{"formula": "Hf3N2", "sg": "R3m", "xc": "r2SCAN+rVV10", "calculated bandgap energy [eV]": 0.0}
{"formula": "VPt2", "sg": "I4/mmm", "xc": "HISS+SOC", "calculated bandgap energy [eV]": 0.0}
{"formula": "hexagonal GaTe", "sg": "P6_3/mmc", "case": "+3.6% shear strain between [11-20] and [1-100]", "xc": "HSE06+D3(BJ)", "calculated bandgap energy [eV]": 0.5, "measured": "GaTe (P63/mmc): smallest direct gap 1.45 eV (film, optical transmission)"}
{"formula": "Cd5STe4", "sg": "I-4m2", "xc": "DFT (r2SCAN)", "c33 [GPa]": 52.64, "c44 [GPa]": 19.87, "polycrystalline Poisson's ratio ν (Hill average)": 0.352, "isotropic aggregate VP [km s⁻¹]": 3.372, "transverse acoustic velocity vT in polycrystalline form [km s⁻¹]": 1.610, "Debye temperature (elastic) [K]": 167.9}
{"formula": "FeCo2Al4", "sg": "I4/mmm", "xc": "MACE-MPA-0 (machine-learned potential)", "c44 [GPa]": 101.2, "polycrystalline Poisson's ratio ν (Hill average)": 0.245, "isotropic aggregate VP [km s⁻¹]": 7.282, "transverse acoustic velocity vT in polycrystalline form [km s⁻¹]": 4.233, "Debye temperature (elastic) [K]": 594.5}
{"formula": "TlSbF4", "sg": "C2", "xc": "MACE-MPA-0 (machine-learned potential)", "atomic volume [A^3/atom]": 23, "measured": "TlSbF4 (P21/c): volume 18.04 Å³/atom (diffraction)"}
{"formula": "GaAl4N2As3", "sg": "I-4m2", "xc": "DFT (PBEsol)", "remark": "without LO-TO splitting", "highest phonon wavenumber at q = 0 (without LO–TO splitting) [cm^-1]": 531}
{"formula": "Zn2C3", "sg": "C2/m", "xc": "DFT (PBEsol)", "atomic volume [A^3/atom]": 11}